Hf3GaN2 (space group Immm) by vdW-DF-cx -> density of states within about 0.2 eV of the Fermi level 0.286 states/eV per atom
MgZnS2 (space group Pmc21), -3.6% uniaxial strain along [010] by GGA-PBEsol -> volume 21 Å³/atom
CuErGe (space group P6₃/mmc) by PET-OMat-S (machine-learned potential) -> energy of formation -0.7 eV/atom
Co₂FeNi (space group I-4m2) by MEAM (force field) -> lowest optical phonon at the zone centre (negative if imaginary) 187.4 cm⁻¹
AgAlHg₂S₄ (space group I-42m) by PET-OMat-S (machine-learned potential) -> volume 24 Å³/atom
F₄Sn (space group C2/c) by r²SCAN+rVV10 -> hole mass (harmonic mean over directions) 1.664 m_e
P₆PdSr (space group C2/m) by RPA@r²SCAN -> energy of formation -0.4 eV/atom
KMgBi (space group P4/nmm) by PET-OMAD-S+D3(BJ) (machine-learned potential) (remark: without LO-TO splitting) -> top optical phonon 256 cm-1
Ge₂N₄Si (space group I-42d), uniaxial strain ε = -1% along [001] by GW (G0W0 from r²SCAN) -> theoretical band gap 4.6 eV
Sc3As2Se (space group C2/m), Immm order by HSE -> density of states within about 0.4 eV of the Fermi level 0.261 states/eV per atom
Ba2MnWO6 (space group I4/mmm) by PBEsol+DMFT (remark: not the ground state) -> theoretical band gap 1.9 eV
Co₃Cr₂Ir₃ (space group Fmmm), uniaxial strain ε = +2.25% along [100] by GGA-PBEsol (remark: doubtful) -> lattice constant a 7.301 Å, lattice constant b 7.283 Å, lattice constant c 7.300 Å, density 14.67 g/cm³, mean distance to the nearest neighbour 2.578 Å, shortest distance from Cr to its first shell of neighbours 2.578 Å
Cl₆InNa₂Sc (space group R3) by GGA-PBEsol (remark: doubtful) -> mean electron mass 4.98 m_e
As₂Cs₃K₂Rb (space group P3m1) by r²SCAN -> energy of formation -0.4 eV/atom
As₆MoTaW₄ (space group P3m1) by WC -> density of states within about 0.4 eV of the Fermi level 0.992 states/eV per atom
ordered TaW₄.₅Mo₀.₅ (space group P-3m1), (11-20) in-plane biaxial strain of +1.6% by PET-OMAD-S (machine-learned potential) -> energy relative to the unstrained cell 10.25 meV/atom, mean in-plane stress, positive in tension 6.272 GPa
C8H12S4 (space group P-1) by DFT-LDA (remark: doubtful) -> mean electron mass 2.68 m_e
Ge₂IrLaMg (space group I-4m2), uniaxial strain ε = +1.2% along [001] by BLYP -> density of states within about 0.2 eV of the Fermi level 0.516 states/eV per atom, energy relative to the unstrained cell 1.023 meV/atom, uniaxial stress, positive in tension 1.188 GPa
α-Sr2VO4 (space group I4/mmm) by MVS -> net moment 0.1 μB/atom
Fe3As (space group P63/mmc) by r²SCAN+SOC -> density of states within about 0.2 eV of the Fermi level 0.474 states/eV per atom, largest spin moment on one atom 2.742 μB, largest orbital moment on one atom, in size 0.057 μB, energy relative to the Pm-3m structure 31.42 meV/atom
CSe₂ (space group P4₂/mnm), applied [110]–[001] shear of +0.75% by PBEsol+D3 -> theoretical smallest direct gap 2.079 eV
CoMoNb (space group Cm), Cm ordered phase by DFT-LDA -> density of states within about 0.4 eV of the Fermi level 1.044 states/eV per atom
GeS₅Sr₄ (space group I4/m) by MS-PBEl (remark: doubtful: it includes the strain energy of another functional's geometry) -> energy of formation -1.7 eV/atom
AlCl₆Y (space group C2) by PET-OMat-S+D3(BJ) (machine-learned potential) -> energy of formation -2.2 eV/atom
Be₂Se₂TeZn (space group I-4m2) by GW (G0W0 from r²SCAN) -> theoretical smallest direct gap 3.510 eV
Cd₃HgSTe₃ (space group R3m) by r²SCAN (remark: doubtful: it includes the strain energy of another functional's geometry) -> energy of formation -0.3 eV/atom
Ru₂V₃ (space group C2/m) by GGA-PBEsol -> theoretical band gap 0.0 eV
Cu₂HgSeSnTe₃ (space group Ama2) by PET-OMat-S (machine-learned potential) -> energy of formation -0.2 eV/atom
GaS₂SbSe (space group Cm) by DFT-LDA (remark: doubtful: it relaxed to a cell whose proportions differ from the given one's by over 8%) -> mean electron mass 0.78 m_e
α-PtTi, (100) in-plane biaxial strain of -1% by PET-MAD-S 1.6 (machine-learned potential) -> volume 15 Å³/atom; vs experiment: unstrained PtTi (Pm-3m): volume = 16.26 Å³/atom (diffraction)
BeAg2SnTe4 (space group P1) by DFT-LDA -> density of states within about 0.4 eV of the Fermi level 0.261 states/eV per atom
Se (space group Cmcm) by DFT-LDA -> volume 27 Å³/atom; vs experiment: Se (P21/c): volume = 29.25 Å³/atom (150 K, diffraction)